Calculated properties

Within HSE06 hybrid DFT, KRb3Ni2O4 [Amm2] ((001) in-plane biaxial strain of -2.4%) is found to have a maximum local spin moment of 1.414 μB.
Within DFT (PBEsol), cubic europium(II) titanate ((001) in-plane biaxial strain of +1%) is found to have a maximum local spin moment of 6.494 μB, a strain energy per atom of 2.621 meV per atom and a direction-averaged in-plane stress σip (positive for tension) of 3.866 GPa.
Within PBE+U, Gd2Pd2Bi [P4/mbm] is found to have a maximum local spin moment of 6.960 μB.
In experiments on unstrained CsMnI3 (P63/mmc), the ordered moment is 3.7 μB (powder, for Mn, neutron diffraction). cesium manganese triiodide (CsMnI3) [P63/mmc] ((0001) in-plane biaxial strain of -1.2%) was studied in DFT (PBE), where its maximum local spin moment equals 4.221 μB, its strain energy per atom equals 1.090 meV per atom and its direction-averaged in-plane stress σip (positive for tension) equals -0.299 GPa.